Calculated properties

[revPBE] BaSnS3 [P63/mmc]: average volume per atom = 28 Å^3/atom
[r2SCAN] TiSi (titanium monosilicide) [Cmmm]: average volume per atom = 14 Å^3/atom
[SevenNet-0 (machine-learned potential)] Co4 Ge1 Si3 [R3]: average volume per atom = 11 Å^3/atom
[CHGNet 0.3.0 (machine-learned potential)] Co5 La1 [Cccm], uniaxial strain ∥ [010]: -1.2%: average volume per atom = 14 Å^3/atom [measured: unstrained Co5 La1 (P6/mmm): volume = 14.96 Å³/atom (diffraction)]
[PET-OMat-S+D3(BJ) (machine-learned potential)] BiYO2Te [I4mm], +1.6% uniaxial strain along [100]: average volume per atom = 20 Å^3/atom
[PBEsol] PbAl2TiO6 [P4/mmm]: average volume per atom = 10 Å^3/atom
[CHGNet 0.3.0 (machine-learned potential)] Ba1 Bi1 Na1 Nb1 O6 [F-43m], pressurized to 16 GPa: average volume per atom = 14 Å^3/atom
[PBE+U] Na3Fe2NiO6 [C2/m]: average volume per atom = 11 Å^3/atom
[MACE-MPA-0 (machine-learned potential)] β-cristobalite silicon(IV) oxide [Fd-3m], pressurized to 1.5 GPa: average volume per atom = 17 Å^3/atom [measured: SiO2 (Fd-3m) at ambient pressure: volume = 15.04 Å³/atom (diffraction)]
[vdW-DF-cx] B2 RuGa [Pm-3m]: average volume per atom = 14 Å^3/atom [measured: volume = 13.64 Å³/atom (diffraction)]
[PBE] Nb1 S5 Ta1 [I4mm]: average volume per atom = 34 Å^3/atom
[r2SCAN] sillimanite (Al2SiO5), (100) plane strained biaxially by +1.6%: average volume per atom = 11 Å^3/atom [measured: unstrained Al2SiO5 (Pnma): volume = 10.35 Å³/atom (diffraction)]
[PET-MAD-S 1.6 (machine-learned potential)] natrite (disodium carbonate): average volume per atom = 11 Å^3/atom [measured: volume = 11.52 Å³/atom (diffraction)]
[r2SCAN] Cd3 O4 Zn1 [P-6m2]: average volume per atom = 15 Å^3/atom
[SevenNet-0 (machine-learned potential)] Ge1 Ni3 Pd3 Si2 [P-6], (0001) plane strained biaxially by -3%: average volume per atom = 13 Å^3/atom
[PBE] Al1 As2 In3 P2 [R3m]: average volume per atom = 26 Å^3/atom